{"compound": "AlInY2N4", "space_group": "Pm", "system": "Si incorporated on the Al sublattice, on 1 of 4 sublattice sites", "method": "r²SCAN+rVV10", "remark": "doubtful", "substitution energy [eV]": 1.08}
{"compound": "In6Mg2Sr(100) surface", "space_group": "Immm", "system": "8.9 Å thick layer", "method": "HSE06", "density of states within about 0.2 eV of the Fermi level [states/eV per atom]": 0.379}
{"compound": "SnZn2AuSr", "space_group": "I4mm", "system": "neutral Sr vacancy defect, 25 atoms per supercell, pure elements as reference", "method": "r²SCAN", "defect formation energy [eV]": 3.45}
{"compound": "IrLa2Ca", "space_group": "R-3m", "method": "BEEF-vdW", "remark": "doubtful: it includes the strain energy of another functional's geometry", "energy of formation [eV/atom]": -0.40}
{"compound": "PtIrGe4(110) surface", "space_group": "I41/amd", "system": "8.4 Å thick layer", "method": "PET-OMAD-S (machine-learned potential)", "surface energy [J/m2]": 1.04}
{"compound": "TiMoSi", "space_group": "Pnma", "system": "neutral N interstitial, 24-atom cell, from the pure elements", "method": "PBEsol", "defect formation energy [eV]": -0.33}
{"compound": "AuSnBi", "space_group": "P3m1", "system": "(11-20) surface, 10.5 Å film", "method": "PBEsol", "calculated band gap [eV]": 0.00}
{"compound": "Ga4ZrSc(010) surface", "space_group": "Imm2", "system": "9.8 Å thick layer", "method": "r²SCAN", "density of states within about 0.2 eV of the Fermi level [states/eV per atom]": 0.410}
{"compound": "Bi2Fe(101) surface", "space_group": "I4/mcm", "system": "10.9 Å thick layer", "method": "HSE12", "remark": "doubtful", "work function [eV]": 4.09}
{"compound": "Ag3PtMg2", "space_group": "P2/m", "method": "r²SCAN", "density of states within about 0.4 eV of the Fermi level [states/eV per atom]": 0.283}
{"compound": "VK3O4", "space_group": "I-42m", "method": "PBEsol", "volume [Å³/atom]": 19.8, "lab value": "volume 17.82 Å³/atom (diffraction)"}
{"compound": "Ga5YLa4(110) surface", "space_group": "P4/mmm", "system": "10.3 Å thick layer", "method": "PBEsol", "work function [eV]": 2.93}
{"compound": "Al6CuNiPt2(11-20) surface", "space_group": "P3m1", "system": "4.1 Å thick layer", "method": "HSE06", "work function [eV]": 4.67}
{"compound": "Y4SeS2", "space_group": "R-3m", "system": "P incorporated on the S sublattice, on 1 of 8 sublattice sites", "method": "r²SCAN", "substitution energy [eV]": 0.63}
{"compound": "Co5NiAg2", "space_group": "Cm", "system": "Au substituting for Ag (next to 2 Ag and 11 Co), 1 in 6", "method": "HSE06", "remark": "doubtful: it includes the strain energy of another functional's geometry", "substitution energy [eV]": -0.80}
{"compound": "InHgCsCl6", "space_group": "P312", "method": "PET-OMat-S (machine-learned potential)", "bulk modulus [GPa]": 13}
{"compound": "Ag2BeI4(101) surface", "space_group": "I-42m", "system": "11.2 Å thick layer", "method": "HSE06", "calculated band gap [eV]": 3.87}
{"compound": "PtRh3(110) surface", "space_group": "P4/mmm", "system": "7.6 Å thick layer", "method": "PET-OMat-S (machine-learned potential)", "surface energy [J/m2]": 2.32}
{"compound": "SnW2S4Se2", "space_group": "Cm", "method": "r²SCAN+D3(BJ)", "hole mass (harmonic mean over directions) [m_e]": 0.930}
{"compound": "Au3SbBi2", "space_group": "Cmcm", "method": "BEEF-vdW", "remark": "doubtful: it includes the strain energy of another functional's geometry", "energy of formation [eV/atom]": 0.01}
{"compound": "Ge3Si3N8", "space_group": "P-6", "system": "Sn incorporated on the Si sublattice, on 1 of 6 sublattice sites", "method": "HSE06", "calculated widest gap near the Fermi level [eV]": 4.345, "calculated gap between filled and empty levels [eV]": 4.345}
{"compound": "Ga4InP2Sb3", "space_group": "R3m", "method": "MACE-MPA-0 (machine-learned potential)", "shear modulus (Hill average) [GPa]": 26.39, "Young's modulus (Hill average) [GPa]": 68.17, "elastic constant C11 [GPa]": 94.60, "elastic constant C12 [GPa]": 36.81, "elastic constant C13 [GPa]": 30.20, "elastic constant C33 [GPa]": 107.8}
{"compound": "Sc2MgBr6", "space_group": "C2/m", "system": "neutral Sc vacancy defect, 27 atoms per supercell, pure elements as reference", "method": "r²SCAN+D3(BJ)", "defect formation energy [eV]": 0.34}
{"compound": "Ru2Co3", "space_group": "Immm", "system": "(001) surface, 12.6 Å film", "method": "r²SCAN+rVV10", "net moment [μB/atom]": 1.57}
{"compound": "GdSi", "system": "(010)-oriented film, ≈8 Å thick, Gd → Ti substitution at the outermost Gd sites", "method": "PBEsol", "mean distance to the nearest neighbour [Å]": 2.563, "height between the outermost atoms [Å]": 5.913, "distance from a replaced site to the nearest atom of the rest of the film [Å]": 2.633}
{"compound": "Al4Ag5", "space_group": "I4/mmm", "system": "neutral Ag vacancy defect (next to 6 Ag and 6 Al), supercell size: 27 atoms, chemical potential limit: Al-rich", "method": "MACE-MPA-0 (machine-learned potential)", "defect formation energy [eV]": 0.49}
{"compound": "Ru2TaTi", "space_group": "Cmmm", "system": "vanadium incorporated on the Ti sublattice (site 2 of 2), on 1 of 6 sublattice sites", "method": "r²SCAN", "lattice constant a [Å]": 6.401, "lattice constant b [Å]": 18.32, "lattice constant c [Å]": 3.059, "mean distance from the doped site to its 8 nearest neighbours [Å]": 2.612, "change in volume per atom [%]": -0.653}
{"compound": "SnZrS3Se", "space_group": "Cm", "system": "isolated sheet, 2 layers thick", "method": "HSE06+D3", "calculated smallest direct gap [eV]": 1.570}
{"compound": "VZnInF6", "space_group": "P312", "method": "PBEsol", "net moment [μB/atom]": 0.22}
{"compound": "Zn2CdSTe2(11-20) surface", "space_group": "P3m1", "system": "4.2 Å thick layer", "method": "PBEsol+D3(BJ)", "ionization energy [eV]": 5.68}
{"compound": "Co3FeSc2", "space_group": "R-3m", "system": "Ti incorporated on the Sc sublattice, on 1 of 8 sublattice sites", "method": "r²SCAN", "remark": "doubtful", "lattice constant a [Å]": 4.948, "lattice constant c [Å]": 11.66, "mean distance from the doped site to its 16 nearest neighbours [Å]": 2.875, "change in volume per atom [%]": -1.121}
{"compound": "CaO2(100) surface", "space_group": "Pna21", "system": "3.5 Å thick layer", "method": "PBEsol+D3(BJ)", "ionization energy [eV]": 4.83}